Calculated properties

LaYGa2O6 in I-42m, no. 121 by PBEsol (remark: doubtful) => harmonic average of the effective mass of holes over crystal directions 0.848 m₀
FeTeSe in Pmn2_1, no. 31 by PBE (remark: doubtful: the gap is so narrow that the bands may be inverted) => harmonic average of the effective mass of holes over crystal directions 0.517 m₀
CdAlGaS4 in I-4, no. 82 by PBE => harmonic average of the effective mass of holes over crystal directions 0.523 m₀
Na2GeS3 in Cmc2_1, no. 36, fixed Ag2GeS3 cell by PBEsol (remark: doubtful) => harmonic average of the effective mass of holes over crystal directions 1.772 m₀
Ge4P2BrCl, isolated sheet, εyy = +6%, other strain components zero, y in-plane and ⊥ shortest lattice vector by PBEsol (remark: doubtful) => harmonic average of the effective mass of holes over crystal directions 0.399 m₀
2H-WSe2 in P63/mmc by PBEsol => harmonic average of the effective mass of holes over crystal directions 0.832 m₀; vs experiment: WSe2 (1H monolayer, P63/mmc): hole mass 0.4 m_e (monolayer, doped, scanning SET compressibility)
HfSn2SiO8 in Cmm2, no. 35, -0.75% strain applied along the [010] axis by PBEsol => harmonic average of the effective mass of holes over crystal directions 1.618 m₀, strain energy per atom 0.995 meV atom⁻¹, uniaxial stress σ (positive in tension) -3.440 GPa
NaSc2CuO4 in C2/m, no. 12 by WC (remark: doubtful) => harmonic average of the effective mass of holes over crystal directions 2.421 m₀
Pb4Al2TaNbO12 in I4/mmm, no. 139 by PBE => harmonic average of the effective mass of holes over crystal directions 0.491 m₀, Hill shear modulus 99.15 GPa, modulus of elasticity (Hill average) 249.5 GPa, elastic stiffness coefficient c11 314.5 GPa, elastic stiffness coefficient c12 106.2 GPa
InB2AlP4 in Amm2, no. 38, +2% [001] uniaxial strain, lateral dimensions fixed by PBE => harmonic average of the effective mass of holes over crystal directions 0.278 m₀, strain energy per atom 4.323 meV atom⁻¹, uniaxial stress σ (positive in tension) 4.059 GPa
Zn2SSe in P3m1, no. 156 by PBEsol => harmonic average of the effective mass of holes over crystal directions 0.354 m₀
KLuS2 in R-3m, at 0.5 GPa by PBE => harmonic average of the effective mass of holes over crystal directions 0.508 m₀